compound  symmetry  case  observed  theory  remark  result
Er₃Zn₇Ga₄  C2/m, #12  -  -  DFT (r2SCAN)  -  V/N 17.3 A^3/atom
Ba₅Ag₆  Cmmm, #65  -  -  DFT (r2SCAN)  -  V/N 34.9 A^3/atom
LaLuO₂  R-3m, #166  -  -  r2SCAN+rVV10  -  formation enthalpy -3.20 eV atom⁻¹
M-yttrium tantalate  C2/c, #15  -  YTaO4 (phase not stated): density = 7.5 g/cm³ (Nb-activated phosphor)  DFT (r2SCAN)  -  D_calc 7.53 g/cm^3; E_compound − E_competing phases -60 meV per atom; E_coh 7.44 eV atom⁻¹
Sc₅Se₄S  I4/m, #87  -  -  r2SCAN+rVV10  -  degree of elongation of the equilibrium particle shape 1; flatness of the Wulff construction 1.01; surface area fraction of the dominant form on the equilibrium crystal shape 62 %; mean surface energy of the equilibrium morphology 0.702 J m⁻²; nanoparticle formation energy (size 5 nm) -1.778 eV atom⁻¹; sphericity of the equilibrium crystal shape 0.82
ScInS₃  I4₁/amd, #141  nonmagnetic calculation  -  r2SCAN+rVV10  -  D_calc 3.68 g/cm^3; E_coh 4.68 eV atom⁻¹
Y₄ZnSe₃  I4/mmm, #139  (0 0 1) face  -  DFT (r2SCAN)  -  E_surf 0.71 J m⁻²
La₄Ti₃O₁₂  R-3, #148  -  optical gap = 3.9 eV (at an unstated temperature, from a diffuse-reflectance Tauc plot, on a powder)  hybrid DFT (HSE06)  -  calculated lowest direct bandgap 4.56 eV
Sr₃PbO₄  Pm-3m, #221  (1 0 0) face  -  DFT (r2SCAN)  -  E_surf 0.49 J m⁻²
CuCd₂GaTe₄  I-42m, #121  -  -  DFT (r2SCAN)  -  clamped-ion permittivity ε_∞ computed with the r2SCAN functional 9.55
CaMg₃Ag₂  P6/mmm, #191  (10-10) face  -  DFT (r2SCAN)  on the CaMg side of (10−10), next to Ca and Mg  E_ads(dissociated H₂, adjacent fragments, r2SCAN) -1.08 eV
lead diselenide  I4/mcm, #140  -  -  DFT (PBEsol)  -  shear modulus μ 21 GPa; E-modulus 55 GPa
Ir7VN16  P1  -  -  r2SCANh  -  D_calc 12.41 g/cm^3; E_compound − E_competing phases 353 meV per atom
PbMg11Zn24O36  Fmm2  (111) surface  -  DFT (r2SCAN)  may be polar  E_surf 1.54 J m⁻²
LaZn₃In  I4mm, #107  (1 1 0) face  -  DFT (r2SCAN)  -  r2SCAN E_ads(NH₃, molecular) -0.95 eV
Mg₄ZrN₄  P-1, #2  -  -  DFT (r2SCAN)  -  compression modulus 113 GPa